Computed values

At the PBE level, Co4SiGe3 (space group R3) shows a lattice parameter along the a axis of 6.505 Å, a cell length c of 7.894 Å, a mass density of 8.296 g/cm3 and an average nearest-neighbor distance of 2.350 Å.

According to PBE+U, double perovskite MnCoSm2O6 has a lattice parameter along the a axis of 5.382 Å, a b of 5.646 Å, a cell length c of 9.365 Å and a cell angle beta (conventional cell) of 124.9 °. When it is measured, a = 5.361, b = 5.564 Å (polycrystal, 295 K, powder XRD, on the paper's own axes).